Calculated properties

LAK run on rhombohedral NiO (nickelous oxide) (R-3m) finished: largest spin moment on one atom = 1.583 μB [observed: ordered moment 2 μB (rhombohedral, for Ni, neutron diffraction)]
DFT (PBE) run on trigonal SnSi5 (P3m1), (0001) biaxial strain, ε = +1% finished: energy relative to the unstrained cell = 2.428 meV/atom, mean in-plane stress, positive in tension = 1.675 GPa
DFT (PBEsol) run on orthorhombic Pb2ZrSnO6 (Amm2), (001) biaxial strain, ε = +2% finished: lattice constant a = 4.210 Å, lattice constant b = 8.374 Å, lattice constant c = 8.183 Å, density = 8.294 g/cm³, mean distance to the nearest neighbour = 2.147 Å, shortest distance from Sn to its first shell of neighbours = 1.989 Å
DFT (r2SCAN) run on Au2PdInSn4 (P2/m), -0.75% biaxial strain in the (001) plane finished: longest distance from Pd to its first shell of neighbours = 2.774 Å, strain normal to the (001) plane = 1.016 %
hybrid DFT (HSE06) run on tetragonal BaPbSn2O6 (I4mm) finished: computed smallest direct gap = 2.760 eV
HSE06@PBE run on Ge3Si3N8 (C2), -2% uniaxial strain along [001] finished: computed smallest direct gap = 4.600 eV
HSE03 run on monoclinic ordered CsNiCl1.5I1.5 (Cm), ferromagnetically ordered finished: magnetic moment = 0.40 μB/atom
PW91 run on monoclinic Ni2Cu5 (C2/m), (001) biaxial strain, ε = -1% finished: computed band gap = 0.00 eV
DFT (PBE) run on SiSn (Fm-3m) (remark: doubtful: it includes the strain energy of another functional's geometry) finished: energy relative to the P3m1 structure = 204.7 meV/atom
DFT (PBEsol) run on Ta5Ge3 (I4/mcm), +3.6% biaxial strain in the (001) plane finished: strain normal to the (001) plane = -2.855 %
DFT (r2SCAN) run on orthorhombic ordered Sb0.5PAs0.5Ga (Imm2) finished: density of states within about 0.2 eV of the Fermi level = 0.394 states/eV per atom
DFT (PBE) run on ZrWGa6 (C2/m), +1% biaxial strain in the (010) plane finished: density of states within about 0.2 eV of the Fermi level = 0.334 states/eV per atom, energy relative to the unstrained cell = 1.995 meV/atom, mean in-plane stress, positive in tension = 1.995 GPa
SevenNet-0 (machine-learned potential) run on monoclinic VMoSi4 (C2/m) finished: shear modulus (Hill average) = 71.95 GPa, Young's modulus (Hill average) = 192.8 GPa, Poisson's ratio (Hill average) = 0.340, longitudinal speed of sound in a polycrystal = 7.411 km/s, transverse speed of sound in a polycrystal = 3.647 km/s, elastic Debye temperature = 515.1 K
SevenNet-0 (machine-learned potential) run on K2ZnZrSe4 (F-43m) finished: shear modulus (Hill average) = 3.09 GPa, Young's modulus (Hill average) = 9.14 GPa, elastic constant C11 = 69.18 GPa, elastic constant C12 = 68.60 GPa, elastic constant C44 = 8.95 GPa, Poisson's ratio (Hill average) = 0.478
PW91 run on rhombohedral Tl2CdSe2O6 (R-3m) finished: hole mass (harmonic mean over directions) = 1.596 m_e
DFT-LDA run on Sr2ZnMoO6 (I4/m) (remark: doubtful: it includes the strain energy of another functional's geometry) finished: formation energy = -2.72 eV/atom
DFT (PBE) run on monoclinic TiSiO4 (titanium orthosilicate) (P2) (remark: doubtful) finished: electron effective mass = 5.33 m_e
PET-OMAD-S (machine-learned potential) run on tetragonal NiCu2Zn (P4/mmm), ε_[001] = +1.5%, uniaxial finished: lowest optical phonon at the zone centre (negative if imaginary) = 162.8 cm⁻¹
HSE06@PBE run on tetragonal ordered Mg0.5Cd0.5Te (P-4m2), ε_[001] = -0.8%, uniaxial finished: computed smallest direct gap = 2.098 eV
DFT (PBE) run on monoclinic ordered Sn0.5Ge0.3Si0.2 (Cm) finished: volume = 28.9 Å³/atom
rev-vdW-DF2 run on hexagonal boron nitride, (0001) biaxial strain, ε = +0.5% finished: volume = 9.0 Å³/atom [observed: unstrained BN (P63/mmc): volume 9.04 Å³/atom (diffraction)]
DFT (r2SCAN) run on trigonal WReS3Se (P3m1) (remark: doubtful: it includes the strain energy of another functional's geometry) finished: formation energy = -0.57 eV/atom
DFT-LDA run on tetragonal YLuAl2O6 (I-42m) finished: hole mass (harmonic mean over directions) = 1.015 m_e
DFT (PBEsol) run on CdZnO2 (R3m) finished: volume = 13.7 Å³/atom
DFT-LDA run on rhombohedral CuNbO3 (R-3c) finished: electron effective mass = 0.50 m_e
SevenNet-0 (machine-learned potential) run on Co2PI (P-6m2), at 15 GPa finished: volume = 14.6 Å³/atom
SevenNet-0 (machine-learned potential) run on Hf5TaN6 (Amm2), +0.8% biaxial strain in the (001) plane finished: energy relative to the unstrained cell = 2.120 meV/atom, mean in-plane stress, positive in tension = 3.671 GPa
hybrid DFT (HSE06) run on Bi2ScSbSe2Te4, sheet, +1.5% biaxial strain in its plane finished: computed band gap = 1.27 eV
GFN1-xTB (tight binding) run on orthorhombic ordered Sn0.5Ge0.5 (Imm2), (010) biaxial strain, ε = +1% finished: energy relative to the unstrained cell = 1.333 meV/atom, mean in-plane stress, positive in tension = 0.743 GPa
DFT-LDA run on tetragonal TaSiAs (P4/nmm), (001) biaxial strain, ε = +1% finished: volume = 15.8 Å³/atom [observed: unstrained TaSiAs (P4/nmm): volume 16.03 Å³/atom (diffraction)]
PET-OMat-S (machine-learned potential) run on orthorhombic TaNb2Ru9 (Cmmm) (remark: without LO-TO splitting) finished: highest zone-center phonon = 196 cm-1
LAK run on cubic K2RbBiCl6 (Fm-3m) finished: computed band gap = 4.30 eV